DFT results

Formula; Space group; System; measured; Functional; Volume per atom [Å³/atom]
copper zinc vanadium oxide (Cu3ZnV4O14); No. 1; -; -; r²SCAN+U; 13.3
magnesium manganese niobium oxide (Mg2MnNb2O8); No. 15; -; -; DFT-r2SCAN; 11.3
calcium cadmium oxide (CaCd15O16); No. 229; -; -; DFT-HSE06; 13.1
MnCrSeO6; No. 18; -; -; r²SCAN+U+rVV10; 12.3
cobalt aluminum boride (Co8Al16B); No. 216; spin polarisation off; -; DFT-r2SCAN; 12.9
SrCO2; No. 44; -; -; DFT-r2SCAN; 15.7
CuMg2AlSe4; I-4; -; -; r²SCAN+rVV10; 23.6
magnesium rhodium antimonide (MgRhSb); No. 216; -; -; DFT-r2SCAN; 19.9
V3CP; No. 63; -; -; DFT-r2SCAN; 11.2
bismuth platinum tantalum oxide (Bi3PtTa12O36); No. 1; -; -; DFT-r2SCAN; 13.0
barium magnesium nickel fluoride (Ba8MgNi7F32); No. 1; -; -; r²SCAN+U; 14.6
palladium boride (Pd2B); No. 58; -; volume = 12.47 Å³/atom (diffraction); DFT-r2SCAN; 12.7
titanium tin phosphide (Ti6Sn2P); No. 189; -; -; DFT-r2SCAN; 17.5
H-phase Ti2CS; -; -; volume = 12.49 Å³/atom (diffraction); r²SCAN+rVV10; 12.4
lithium manganese vanadium oxide (LiMnVO4); No. 63; -; volume = 11.45 Å³/atom (297 K, diffraction); r²SCAN+U; 11.3
cerium platinum boride (CePt2B); No. 180; -; volume = 17.15 Å³/atom (diffraction); DFT-r2SCAN; 17.3
Zr2Be2In; P4/mbm; no spin; -; DFT-r2SCAN; 16.7
vanadium iron arsenide (VFeAs2); No. 60; spin polarisation off; -; DFT-r2SCAN; 14.2
barium copper hafnium selenide (Ba2Cu2HfSe5); No. 12; -; -; r²SCANh; 25.1
β-Ba2TiO4; -; -; volume = 17.61 Å³/atom (diffraction); DFT-PBEsol; 17.3
Sr8Bi11AsO38; No. 3; -; -; r²SCANh; 15.3
dysprosium iron aluminum boride (DyFe2Al2B); No. 123; -; -; DFT-r2SCAN; 14.6
hafnium vanadium germanide (HfVGe); No. 139; -; -; DFT-PBEsol; 16.1
intermetallic Sc16CrAl47; No. 139; -; -; DFT-r2SCAN; 17.1
PtGeS; No. 29; -; -; r²SCAN+rVV10; 16.9
titanium chromium arsenide (TiCrAs); No. 189; spin polarisation off; -; DFT-r2SCAN; 13.9
Bi6O8S; No. 12; -; -; DFT-r2SCAN; 18.9
Cr7(PO4)6; P-1; -; -; r²SCAN+rVV10; 10.8
neodymium nickel germanide (NdNiGe); No. 62; -; -; DFT-r2SCAN; 19.0
TbMg4O(BO3)3; No. 8; -; -; PBE0; 10.2
intermetallic Ti5Pd; No. 123; -; -; r²SCAN+rVV10; 16.5
Co12Ni17; I-43m; -; -; DFT-r2SCAN; 10.8